First-principles data

When (NO2)SbF6 (Cmmm) is calculated with HSE06 with spin-orbit coupling, the CB-edge spin splitting Δ_c from HSE06 is 0.000 meV, the E_g (HSE06+SOC) is 5.76 eV, the spin splitting at the top of the valence band with the HSE06 hybrid functional is 0.000 meV, the coefficient of the k-linear term in the valence-band-edge spin splitting calculated with HSE06 is 0.00 eV Å, the CBM k-linear spin-splitting strength (HSE06+SOC) is 0.00 eV Å and the offset of the smallest direct gap above the band gap from the HSE06 hybrid functional with spin-orbit interaction is 0.06 eV.
We ran HSE06 with spin-orbit coupling on tetragonal ZnP2 and found that its CB-edge spin splitting Δ_c from HSE06 is 0.000 meV, its E_g (HSE06+SOC) is 2.12 eV, its spin splitting at the top of the valence band with the HSE06 hybrid functional is 13 meV, its CBM k-linear spin-splitting strength (HSE06+SOC) is 0.02 eV Å, its offset of the smallest direct gap above the band gap from the HSE06 hybrid functional with spin-orbit interaction is 0.13 eV and its valence-band-edge valley splitting calculated with HSE06 is 13 meV. Measurements on it find a band gap of 2.1 eV (single crystal, indirect gap).
When trigonal SrCl2·6H2O (P321, trigonal) is calculated with HSE06 with spin-orbit coupling, the CB-edge spin splitting Δ_c from HSE06 is 0.000 meV, the E_g (HSE06+SOC) is 6.51 eV, the spin splitting at the top of the valence band with the HSE06 hybrid functional is 0.000 meV, the coefficient of the k-linear term in the valence-band-edge spin splitting calculated with HSE06 is 0.01 eV Å, the CBM k-linear spin-splitting strength (HSE06+SOC) is 0.00 eV Å and the offset of the smallest direct gap above the band gap from the HSE06 hybrid functional with spin-orbit interaction is 0.00 eV.
We ran HSE06 with spin-orbit coupling on orthorhombic Ga2AlN3 (Cmc21, orthorhombic) and found that its CB-edge spin splitting Δ_c from HSE06 is 0.000 meV, its E_g (HSE06+SOC) is 3.85 eV, its fraction of the valence-band-edge spin texture along a single axis (HSE06) is 98 %, its spin splitting at the top of the valence band with the HSE06 hybrid functional is 0.000 meV, its coefficient of the k-linear term in the valence-band-edge spin splitting calculated with HSE06 is 0.12 eV Å and its CBM k-linear spin-splitting strength (HSE06+SOC) is 0.01 eV Å. In the lab, Ga2AlN3 (alloy, P63mc) shows a band gap of 4.09 eV (film, photoluminescence peak).